According to DFT-r2SCAN, Y2Pd2Pb (P4/mbm) (+0.5% uniaxial strain along [001]) has a mean atomic volume of 22.6 Å^3/atom. Experiment gives unstrained Y2Pd2Pb (P4/mbm) a volume of 21.95 Å³/atom (diffraction).